Ba$_{2}$SnTe$_{3}$ (barium tin telluride) (C2/c, #15) (at a pressure of 4.5 GPa) was studied in HSE, where its unit-cell parameter a equals 14.81 Å, its unit cell dimension b equals 6.649 Å, its unit cell dimension c equals 9.283 Å, its ρ equals 5.937 g/cm^3, its mean nearest-neighbour distance equals 3.166 Å and its minimum first-shell distance around Sn equals 2.992 Å.
Ba$_{4}$AsTe$_{2}$I (I4/mmm, #139) was studied in mBEEF, where its heat of formation equals -1.89 eV atom⁻¹.
Na$_{3}$AlF$_{6}$ (sodium aluminum hexafluoride) (I4/mmm, #139) was studied in GGA-PBEsol (remark: doubtful), where its reciprocal of the direction-averaged inverse hole effective mass equals 5.436 mₑ.
Within HSE, CuAuSn6 (R-3) is found to have a calculated band gap E$_{g}$ of 0.00 eV.
Within r²SCAN, ZrGe3O8 (C2/m) is found to have an average distance from the Zr site to its 6 nearest neighbors of 2.072 Å.
the Mn-Co compound MnCo$_{7}$ (Fm$\bar{3}$m, #225) was studied in LAK, where its calculated band gap E$_{g}$ equals 0.00 eV.
Within HSE, Ti$_{3}$VCrN$_{5}$ (titanium vanadium chromium nitride) (R3m, #160) (remark: doubtful) is found to have a mean atomic volume of 9.2 Å^3/atom.
NiPtAu2Ag4 (Pm) (-1.5% biaxial strain in the (001) plane) was studied in CHGNet 0.3.0 (machine-learned potential), where its strain energy equals 3.963 meV per atom and its average in-plane stress (tensile positive) equals -2.649 GPa.
BaAl2O4 (P6322) was studied in r²SCAN, where its mean atomic volume equals 14.9 Å^3/atom. Measurements on it find a volume of 14.88 Å³/atom (diffraction).
Within r²SCAN, the Ti-W-Rh compound Ti$_{3}$W$_{2}$Rh (P4/mmm, #123) is found to have a mean atomic volume of 15.5 Å^3/atom.
Within r²SCAN, CuIn2Bi (R3m) (+1.2% biaxial strain in the (0001) plane) is found to have a calculated band gap E$_{g}$ of 0.00 eV.
VNi$_{3}$Si$_{2}$ (vanadium nickel silicide) (P$\bar{6}$m2, #187) was studied in GGA-PBEsol, where its mean atomic volume equals 11.4 Å^3/atom.
CsRbNiBr$_{5}$ (cesium rubidium nickel bromide) (Imm2, #44) (at the lattice parameters of CsRbNiCl$_{5}$) was studied in PBEsol+DMFT, where its maximum dynamically screened moment of a d shell in the paramagnetic state equals 1.064 Bohr magnetons and its largest instantaneous d-shell moment m$_{inst}$ equals 1.417 Bohr magnetons.
the U-Pt-Sn compound UPt$_{4}$Sn (F$\bar{4}$3m, #216) was studied in r²SCAN, where its heat of formation equals -0.62 eV atom⁻¹.
Within r²SCAN, Mg2ZrPbO6 (R3) (on the lattice of Mg2ZrSnO6) is found to have a B$_{0}$ of 172 GPa.
Within GGA-PBEsol, PbSi3 (Pmmn) (on the lattice of SnSi3) is found to have a N(E) within ~0.2 eV of E$_{F}$ of 0.051 states/eV per atom.
Within WC, Ru$_{3}$Ge (ruthenium germanide) (Fm$\bar{3}$m, #225) is found to have a net magnetic moment μ of 0.38 μB per atom.
PtPdSi$_{2}$ (platinum palladium silicide) (P2$_{1}$/m, #11) was studied in r²SCAN, where its mean atomic volume equals 15.0 Å^3/atom.
Within r²SCAN, 4H-GeC (P63mc) (-4.5% uniaxial strain along [0001]) is found to have a mean atomic volume of 11.5 Å^3/atom.
SrMgO$_{2}$ (strontium magnesium oxide) (Cmcm, #63) was studied in r²SCAN, where its calculated band gap E$_{g}$ equals 4.38 eV.
Within r²SCAN+D3(BJ), HSbS$_{2}$ (C2/m, #12) is found to have a conduction-band effective mass of 0.41 mₑ.
Within optB86b-vdW, TaWZr$_{2}$S$_{8}$ (tantalum tungsten zirconium sulfide) (P3m1, #156) is found to have a calculated band gap E$_{g}$ of 0.00 eV.
the Hf-Zr-Ag compound HfZr$_{2}$Ag (P4/mmm, #123) (under biaxial strain of -1% in the (110) plane) was studied in LAK, where its calculated band gap E$_{g}$ equals 0.00 eV.
Within r²SCAN, ordered CuGaS$_{0.5}$Se$_{1.5}$ (P1, #1) is found to have a ρ of 5.295 g/cm^3, a mean nearest-neighbour distance of 2.345 Å, a unit-cell parameter a of 6.730 Å, a unit cell dimension b of 6.730 Å, a unit cell dimension c of 7.834 Å and an average distance from the Ga site to its 4 nearest neighbors of 2.398 Å.